formula; space group; case; measured; functional; volume [Å³ per atom]
Ta3CrAl2C2; P3m1; +3% biaxial strain in the (0001) plane; -; DFT-r2SCAN; 14.0
hexagonal SrAuAs; P-6m2; (0001) in-plane biaxial strain of -2.4%; -; TM; 23.6
trigonal Ga2Al4AsBi5; P3m1; -; -; MS1; 30.7
tetragonal Ta2Co2Al; P4/mbm; (001) in-plane biaxial strain of +1.5%; -; MS-B86bl; 14.4
MoCo4Al5; P4/mmm; -; -; DFT-r2SCAN; 12.0
trigonal Ca3Fe2PbO9; P-3m1; -; -; DFT-r2SCAN; 12.5
monoclinic Cs4PtO4; C2/m; (001) in-plane biaxial strain of +3%; -; DFT-r2SCAN; 25.4
hexagonal HfZrCu2Ga2; P-6m2; P-6m2 ordered phase, 75% dissimilar pairs; -; r2SCAN+rVV10; 16.1
tetragonal YCr2Si2; I4/mmm; -; -; DFT-r2SCAN; 17.0
orthorhombic POI3; Pmn21; under uniaxial strain of +1.5% in the [001] direction; -; r2SCAN+D3(BJ); 38.1
NbRu8; I4/mmm; -; -; DFT-PBEsol; 13.8
monoclinic Ag2AlGaS2Te2; C2; -; -; DFT-PBEsol; 24.9
monoclinic In3Te2S2; C2/m; -; -; MACE-MPA-0 (machine-learned potential); 29.5
MgHg3SeTe3; R3m; -; -; DFT-r2SCAN; 33.2
trigonal Ti3VS3Se5; P3m1; under uniaxial strain of +3% in the [1-100] direction; -; rev-vdW-DF2; 20.6
tetragonal Gd2CoAl4Si2; I4/mmm; -; -; PET-OMat-S (machine-learned potential); 18.3
tetragonal Fe3Pd5; P4/mmm; -; -; PET-OMat-S (machine-learned potential); 14.2
Ag2Cu7Sn3; P3m1; -; -; DFT-PBEsol; 14.9
PdNi4; C2/m; -; -; DFT-PBEsol; 11.3
trigonal B2Al4N5As; P3m1; -; -; DFT-r2SCAN; 10.8
monoclinic Co2Ni2AgAl5; P2/m; -; -; SevenNet-l3i5 (machine-learned potential); 12.8
tetragonal CaCoNiSi2; I-4m2; -; -; optPBE-vdW; 15.4
tetragonal ordered InAs0.75Sb0.25; P-4m2; -; -; GFN1-xTB (tight binding); 29.7
triclinic C26H26S2; P-1; at a pressure of 1 GPa; C26H26S2 (P-1) at ambient pressure: volume = 9.44 Å³/atom (120 K, diffraction); r2SCAN+D3(BJ); 8.4